Within LDA, InN is found to have a volume of 15.1 Å³/atom. In the lab, it shows a volume of 15.39 Å³/atom (diffraction).
LaSnRuTiO6 (space group F-43m) was studied in PBE, where its volume equals 12.4 Å³/atom.
CdSiO3 (space group R-3c) was studied in PBEsol, where its energy of formation equals -1.96 eV/atom. Experiment gives CdSiO3 (phase not stated) a formation enthalpy of -271.06 kcal/mol (298 K).
Within PBEsol, CaCN2 (space group R-3m, No. 166) (+0.5% biaxial strain parallel to (0001)) is found to have a static permittivity of 8.1.
Within SCAN, PtTiSiGe (space group Pmn21, No. 31) (+1% [100] uniaxial strain) is found to have a volume of 15.6 Å³/atom.
Within r2SCAN+SOC, NaYIr5Ag5 (space group Cmm2) (at 12 GPa) is found to have a density of states within about 0.4 eV of the Fermi level of 0.563 states/eV per atom.
A two-dimensional crystal of MoWS4 (uniaxially strained by +1.5% along a shortest lattice vector) was studied in PBE, where its electron affinity equals 4.19 eV.
Within PW91, L12 MnPt3 (space group Pm-3m) (remark: doubtful) is found to have a density of states within about 0.2 eV of the Fermi level of 0.790 states/eV per atom and a mean Fermi velocity of 3.952 10⁵ m/s.
FeNi2 (space group Cmmm) was studied in PBE, where its volume equals 11.2 Å³/atom.
AlTaN2 (space group P-3m1, No. 164) was studied in MACE-MPA-0 (machine-learned potential), where its bulk modulus equals 267 GPa.
Within PBEsol, CoP4 (space group Immm, No. 71) (under 3 GPa) is found to have a lattice constant a of 3.218 Å, a lattice constant b of 4.749 Å, a lattice constant c of 8.940 Å, a density of 4.445 g/cm³, a mean distance to the nearest neighbour of 2.303 Å and a shortest distance from Co to its first shell of neighbours of 2.308 Å.
Rb2S (space group P63/mmc, No. 194) (lattice parameters set to K2S values) was studied in PBEsol, where its lowest optical phonon at the zone centre (negative if imaginary) equals 52.28 cm⁻¹ and its mean electronic relative permittivity equals 4.087.